Calculated properties

IrAl$_2$ (P4/mmm)
functional: revPBE
remark: doubtful: it includes the strain energy of another functional's geometry
enthalpy of formation: -0.6 eV/atom

wurtzite gallium mononitride
functional: DFT (PBEsol)
total (electronic + ionic) dielectric constant: 10
measured: static permittivity 9 (wurtzite)

cubic tantalum(IV) carbide
functional: DFT (PBE)
volume: 11 Å3/atom
measured: volume 11.04 Å³/atom (diffraction)

TaMoAs$_2$Cl$_2$ (Cm), -2.4% axial strain in the [001] direction
functional: DFT-LDA
near-Fermi-level density of states (DOS, window half-width ≈ 0.2 eV): 0.480 states/eV per atom

Y$_2$HfTiO$_7$ (Cm), -3% (010) biaxial strain, out-of-plane dimension fixed
functional: LDA+U
effective mass of electrons: 1.99 m_0

NaCu$_4$Se$_3$ (P4/mmm)
functional: DFT (PBEsol)
enthalpy of formation: -0.3 eV/atom

germanium(II) selenide, two-dimensional structure, biaxial in-plane strain ε = -0.8%
functional: DFT (PBE)
ionization potential: 4.3 eV

Ag2CuSn (P21/m), -2.25% biaxial strain in the (010) plane, other dimensions held
functional: r2SCAN meta-GGA
near-Fermi-level density of states (DOS, window half-width ≈ 0.2 eV): 0.235 states/eV per atom
E(ε) − E(0): 12.63 meV per atom
half-trace of the in-plane stress tensor (compression negative): -5.369 GPa